| Crystal | Symmetry | System | Functional | Remark | Result | observed |
|---|---|---|---|---|---|---|
| platinum (Pt) | Fm$\bar{3}$m | (701)-oriented surface, unreconstructed (100) vicinal | r2SCAN+rVV10 on rescaled PBEsol geometries | not checked against measurements | work function 5.7 eV | Pt (Fm-3m): work function 5.65 eV (photoelectric effect and contact potential difference) |
| niobium trialuminide (NbAl$_{3}$) | I4/mmm | (101)-oriented surface, D022 structure, 17.5 Å slab, relaxed in the 1×1 cell, cut between atomic planes 0.87 Å apart, with Al outermost on both sides | r2SCAN meta-GGA | r2SCAN probably overstates the clean faces' magnetism | work function (the lower of its 2 distinct values) 3.8 eV; work function (the higher of its 2 distinct values) 4.4 eV | - |
| copper (Cu) | Fm$\bar{3}$m | brittle cleavage along a (100) sheet of Ca solutes occupying Cu lattice sites, Ca at the cleaved surface after relaxation, Ca areal density 3.92 nm⁻², i.e. 1 per 4 in-plane primitive cells, uncharged cell, interlayer spacing 1.79 Å at the cut | r2SCAN meta-GGA | - | work function (of the face with Ca) 2.4 eV | - |
| wolfram (W) | Im$\bar{3}$m | (311)-oriented surface, unreconstructed (211) vicinal | RPBE on rescaled PBEsol geometries | not checked against measurements | work function 3.9 eV | work function 4.55 eV ((311) face, 300 K, thermionic electron beam method) |
| Ru | P63/mmc | cleavage through a sheet of As on Ru sites in the (0001) plane, 3.95 As per nm² or 1 per 4 primitive cells of the plane, neutral cell, cut between atomic planes 2.13 Å apart, with As on the relaxed surface after cleaving | r2SCAN meta-GGA | r2SCAN probably overstates the clean faces' magnetism | work function (of the face with As) 4.5 eV | - |
| hafnium(IV) carbide (HfC) | Fm$\bar{3}$m | (100)-oriented surface, bulk cleaved between atomic layers separated by 2.32 Å, 16.2 Å slab with Hf and C in each outermost layer, after relaxation in the 1×1 in-plane cell | r2SCAN meta-GGA | - | work function 4.2 eV | work function 3.26 eV (single crystal, (100) face, cold field emission tip, from FN slope and energy distribution, field emission FN plot) |